First-principles data

crystal, symmetry, case, functional, remark, result, experimental value
tetragonal CdZrO2Br2, #99, -, PBE+rVV10L, -, average electron effective mass 0.42 m0, -
trigonal MoSSe, #164, -, r²SCAN+rVV10, -, bulk elastic modulus 51 GPa, -
orthorhombic Hf2CoPt3Si4, #21, at the lattice parameters of Hf2CoNi3Si4, DFT (LDA), doubtful: the smearing may have much effect on the result, electronic DOS in a window of about ±0.2 eV centered on the Fermi energy 0.549 states/eV per atom; max. atomic spin moment m_s 0.000 μ_B, -
monoclinic TaNbAsP, #8, "+2.4% [010] uniaxial strain, lateral dimensions fixed", DFT-r2SCAN, -, "energy difference ΔE with respect to the unstrained lattice 8.707 meV/atom; σ (uniaxial, tension positive) 7.088 GPa", -
monoclinic Ge4SSe2Te, #6, -, GLLB-SC, -, hole conductivity effective mass (directional harmonic mean) 0.622 m0, -
orthorhombic Ba2ZnBi2, #72, +1.5% isotropic strain within the (010) plane, PBEsol+D3(BJ), doubtful: the gap is so narrow that the bands may be crossed or inverted, computed smallest valence-to-conduction band gap at the same k-point 0.286 eV, -
HfPdSi, Pnma, -, DFT-PBE, -, volume per atom 16.3 Å3/atom, volume 16.05 Å³/atom (diffraction)
Sc2MnS4, Fd-3m, -, DFT-PBE, -, a-axis length 10.60 angstrom; density 3.044 g/cc; average nearest-neighbor distance 2.458 angstrom; shortest Sc–neighbor distance in the first coordination shell 2.589 angstrom; longest Sc–X distance (X = first-shell neighbor) 2.589 angstrom, "a = 10.599 Å (1.6 K, neutron powder diffraction), density 3.03 g/cm³ (spinel)"
tetragonal Ti2CdN2, #99, -, DFT-PBE, -, volume per atom 16.6 Å3/atom, -
hexagonal TiSiC2, #186, shear strain of +3.38% between the [1-100] and [0001] directions, DFT-PBE, -, average nearest-neighbor distance 1.922 angstrom; shortest C–neighbor distance in the first coordination shell 1.885 angstrom; longest C–X distance (X = first-shell neighbor) 2.122 angstrom, -
orthorhombic HfZr2TiO8, #21, -1% isotropic strain within the (001) plane, PET-OMat-S (machine-learned potential), -, energy difference ΔE with respect to the unstrained lattice 1.606 meV/atom; mean in-plane stress (negative in compression) -1.835 GPa, -
Mn2AsPO6, -, nanosheet, DFT-PBEsol, not the ground state; doubtful, ionization energy 4.63 eV, -
WTiO4, Pnc2, -2.4% uniaxial strain along [100], DFT-PBE, -, computed energy band gap 0.00 eV, -
InGa3Al2N6, Cm, -1% biaxial strain in the (001) plane, DFT-r2SCAN, doubtful, hole conductivity effective mass (directional harmonic mean) 0.659 m0, -
HfW2N3, P2/m, -, optB88-vdW, -, electronic DOS in a window of about ±0.4 eV centered on the Fermi energy 0.543 states/eV per atom, -
KAsSiO, R3m, -, DFT-r2SCAN, -, average electron effective mass 0.40 m0, -
cubic K2CuBiBr6, #225, -, DFT-PBE, without LO-TO splitting, highest optical phonon frequency at Γ 170 cm^-1, -
LaTaN2O, Fmmm, +1% uniaxial strain along [010], PET-MAD-S 1.6 (machine-learned potential), -, volume per atom 13.2 Å3/atom, -
CaMnO3, I4/mcm, -, DFT-PBE, -, max. atomic spin moment m_s 2.541 μ_B, "CaMnO3 (perovskite, Pnma): ordered moment 2.7 μB (for Mn, 97% of Mn as Mn4+)"
tetragonal CrFeZn2, #123, -, PET-OMat-S (machine-learned potential), not the ground state, C11 89.63 GPa; C12 123.7 GPa; C13 83.39 GPa; C33 143.6 GPa; C44 93.46 GPa, -
Hf2ZrS2Se4, -, sheet, DFT (LDA), doubtful, average electron effective mass 0.40 m0, -
orthorhombic Pb3SSe2, #71, -, PET-OMAD-S (machine-learned potential), -, volume per atom 27.5 Å3/atom, -
cubic SrF2, Fm-3m, -2.25% biaxial strain in the (001) plane, GW (G0W0 from PBE), -, computed energy band gap 10.30 eV, -
monoclinic ScCu2AlO4, #10, -, B3LYP, -, computed smallest valence-to-conduction band gap at the same k-point 3.973 eV, -
rhombohedral LiCa3MgB3N6, #166, "(0001) in-plane biaxial strain of +3.6%, no out-of-plane cell relaxation", DFT-r2SCAN, -, ε_s 27.9, -
orthorhombic CsFeSnO4, #44, -, PBE+U, -, max. atomic spin moment m_s 4.190 μ_B, -
cubic Sn3AlN, #221, -, DFT-PBE, -, electronic DOS in a window of about ±0.2 eV centered on the Fermi energy 0.479 states/eV per atom, -
cubic TiO, #221, -, DFT-PBE, -, bulk elastic modulus 208 GPa, -
Ga2Al2N2AsP, P2, -, DFT-r2SCAN, -, a-axis length 4.982 angstrom; length of lattice vector b 4.987 angstrom; lattice parameter c 5.018 angstrom; density 4.360 g/cc; average nearest-neighbor distance 2.083 angstrom; conventional unit cell angle β 90.13 deg, -
trigonal CrTiHfN3, #156, +1% isotropic strain within the (0001) plane, DFT-PBE, -, a-axis length 3.124 angstrom; lattice parameter c 7.209 angstrom; density 8.733 g/cc; average nearest-neighbor distance 2.143 angstrom; shortest Ti–neighbor distance in the first coordination shell 2.147 angstrom; longest Ti–X distance (X = first-shell neighbor) 2.197 angstrom, -
orthorhombic In3GaAsSb3, #25, -, PET-MAD-S 1.6 (machine-learned potential), -, volume per atom 31.7 Å3/atom, -
orthorhombic CSiO4, #65, -, SevenNet-l3i5 (machine-learned potential), -, min. optical phonon freq. at Γ (imag. as negative) -124.8 cm^-1, -